First-principles data

According to r2SCAN+D4, a C-on-N substitution (C_N) (site 2 of 6) in In2Ga3AlN6 [P3m1] (1 in 18) has a substitution energy of 3.94 eV.
According to r2SCAN, W2CSi [P-6m2] has a ΔH_f of 0.02 eV per atom.
At the optB88-vdW level, Ti3Ge2Si4 [C222] shows a computed VBM–CBM gap of 0.00 eV.
According to PBEsol, the (0001) surface of ilmenite-type MgSnO3 [R-3] (18.8 Å film) has an ionization potential of 6.18 eV.
According to PBEsol, a neutral S monovacancy (V_S) in rock-salt gadolinium monosulfide (32-atom cell) (remark: not the ground state) has an average outward relaxation of the first-neighbor shell around the defect of 0.035 angstrom and a largest atomic shift in the host crystal of 0.035 angstrom.
According to MACE-MPA-0 (machine-learned potential), Ta2HfSi6 [C222] has a V/N of 15.0 A^3/atom.
At the rev-vdW-DF2 level, a 2D sheet of GST124 (GeSb2Te4) [R3m] (1 layer) (remark: doubtful) shows an electron affinity (EA) of 4.94 eV.
At the LDA level, a sheet of Ge2Bi3SbTe8 [Pm] (1 layer) (remark: doubtful: it includes the strain energy of another functional's geometry) shows a ΔH_f of -0.10 eV per atom.
At the PBE level, the (100) surface of HfCoNiSi2 [I-4m2] (7.5 Å film) shows a N(E) within ~0.2 eV of E_F of 0.783 states/eV per atom.
At the AM05 level, Mg3CdO4 [P3m1] shows a ΔH_f of -2.18 eV per atom.
At the r2SCAN level, the (110) surface of WMo4 [I4/m] (9.9 Å film) shows a computed VBM–CBM gap of 0.00 eV.
At the PBE level, the (11-20) surface of Li2Zn2PAs [R3m] (8.3 Å film) shows a surface energy γ of 0.50 J/m^2.
At the SCAN level, SrAu5 [P6/mmm] shows a N(E) within ~0.4 eV of E_F of 0.326 states/eV per atom.
At the PBEsol level, Li2SiGeTa2O10 [C2] shows a V/N of 12.3 A^3/atom.
At the optB88-vdW level, a neutral Cu interstitial in WMoTe4 [P-6m2] (24-atom cell, from the pure elements) (remark: doubtful: it includes the strain energy of another functional's geometry) shows a defect formation enthalpy ΔH_f of 1.99 eV.
According to PBE, a Te-on-As substitution (Te_As) (next to 6 Ca and 3 Hg) in Ca3Hg3As2P [P3] (1 in 6) has a unit-cell parameter a of 7.882 angstrom, a c lattice constant of 4.236 angstrom, a ⟨d⟩ from the doped site to its 9 NNs of 3.304 angstrom and a volume change per atom of 3.903 %.
At the LDA level, Hf3ZrGa2 [Fmm2] (remark: doubtful: it includes the strain energy of another functional's geometry) shows a ΔH_f of -0.44 eV per atom.
At the PBE level, Li4NF [I41/a] (remark: doubtful) shows a hole conductivity effective mass (directional harmonic mean) of 4.289 m_e.
According to PBE, a neutral P vacancy in Au3PS3 [R3c] (28-atom cell, from the pure elements) (remark: doubtful: it includes the strain energy of another functional's geometry) has a defect formation enthalpy ΔH_f of 2.38 eV.
At the PBE level, LaYZr2O7 [Imma] (remark: doubtful: the cell and its end members may not have kept one structure) shows a ΔE_mix vs. Fd-3m La2Zr2O7 and Fd-3m Y2Zr2O7 of 3.308 meV/atom.
According to HSE06@PBE, Cs2PtC2 [P-3m1] has a computed VBM–CBM gap of 2.17 eV.
According to rev-vdW-DF2, a neutral Te monovacancy (V_Te) (3-fold site) in MnBi2Te4 [R-3m] (under +3% of biaxial strain in the (0001) plane, 28-atom cell, from the pure elements) has a defect formation enthalpy ΔH_f of 1.58 eV.
At the PBE+D3(BJ) level, a sheet of Sb2S3 [Pnma] (2 layers) shows a computed VBM–CBM gap of 1.21 eV. As measured, bulk Sb2S3 (orthorhombic stibnite, Pnma) has a band gap of 1.7 eV (single crystal, optical absorption).
According to PBE+D3(BJ), a 2D sheet of TaMoS2Se2 [Pm] (2 layers) has a mean nearest-neighbor separation of 2.472 angstrom, a vertical distance between the top and bottom atoms of 9.461 angstrom and a mean interlayer distance of 6.084 angstrom.